Calculated properties

Compound  Space group  System  observed  Method  Result
MgAg3Sn  Cmcm  (151) surface  -  r2SCAN meta-GGA  γ_surf 0.64 J/m^2
Li4Ge3SiO10  P1  -  -  r2SCAN meta-GGA  magnetization M 0.00 μB/atom
Al3CuRu2  Cmmm  -  -  r2SCAN meta-GGA  volumetric mass density 7.32 g/cm^3; energy relative to competing phases -8 meV atom⁻¹; energy of cohesion 5.21 eV/atom; total density of states (TDOS) at E_F 0.32 per eV per atom
PdNi2Zr2  P4/mbm  -  -  r2SCAN meta-GGA  magnetization M 0.00 μB/atom
Li3Sc5O8  P-4m2  spin-orbit: if heavy  -  r2SCAN meta-GGA  α²F-weighted log-average phonon energy from r2SCAN, including any correction for SOC 37.1 meV; defect-free London length λ_L calculated with r2SCAN, including the spin-orbit correction if any 66 nm; r2SCAN superconducting coherence length in the clean limit, including any spin-orbit correction 1282 nm; λ × mean-squared phonon energy from r2SCAN (SOC correction included, if any) 664 meV²; thermodynamic critical field H_c at 0 K 3 mT
FeTbO3  R-3  -  FeTbO3 (Pnma): volume = 11.39 Å³/atom (diffraction)  r2SCAN+U  atomic volume 12.3 Å^3/atom
Be2GeSiP4  I-4  -  -  an optimally tuned hybrid (PBE-based)  tuned fraction of short-range exact exchange 23.1 %; spread of the Wannier function used for tuning 2.82 Å²
RhCo5  Cm  (20-1) facet  -  DFT (PBEsol)  γ_surf 2.44 J/m^2
sulvanite-type TaCu3Te4  -  -  -  r2SCAN+rVV10  magnetization M 0.00 μB/atom
GaFe3Si2  P6/mmm  (20-21) facet  -  r2SCAN meta-GGA  work function Φ 4.58 eV
PtTi3C  Cmcm  -  -  r2SCAN meta-GGA  magnetization M 0.00 μB/atom
BeCd4S5  I-4  -  -  r2SCAN+rVV10  lattice thermal conductivity along the most conductive direction at 300 K (BTE, r2SCAN) 5.88 W/(m·K)
CuCa5O6  C2/m  -  -  r2SCAN+U  formation energy -2.81 eV/atom
pyrite-type MgTe2  -  (100) facet  -  r2SCAN meta-GGA  γ_surf 0.28 J/m^2
LaHfPd6  P4/mmm  (113) surface  -  r2SCAN meta-GGA  γ_surf 1.57 J/m^2
Mg3MnTe4  P-43m  -  -  r2SCAN meta-GGA  atomic volume 33.3 Å^3/atom
Pd3Zn2O8  C2/m  -  -  r2SCAN+U  magnetization M 0.00 μB/atom
Cu2SiTe2Se  Cmc2_1  -  -  r2SCAN meta-GGA  high-frequency dielectric constant ε_∞ (r2SCAN) 12.52
SnTiS2  R-3m  -  -  r2SCAN meta-GGA  volumetric mass density 4.51 g/cm^3; energy relative to competing phases 35 meV atom⁻¹; energy of cohesion 4.58 eV/atom; total density of states (TDOS) at E_F 0.57 per eV per atom
hexagonal InFeO3  P6_3/mmc  -  -  Meep, on r2SCAN+U with the gap of HSE06  wire-grid polarizer extinction ratio at 365 nm 1.6 dB; pass-axis transmittance of the wire grid at 365 nm 93 %
CdGdCsTe3  Cmcm  -  -  r2SCAN+rVV10  shear modulus 14 GPa; modulus of elasticity 35 GPa
α-UNa2O4  -  -  -  r2SCAN meta-GGA  magnetization M 0.00 μB/atom
Ti2Al5NaO12  Pbam  -  -  HSE06 hybrid DFT  calculated energy band gap 4.61 eV
C5A3 (Al6Ca5O14)  -  -  -  r2SCAN0, of the electrons alone, at long wavelengths  birefringence magnitude 0.004; index of refraction (n) 1.652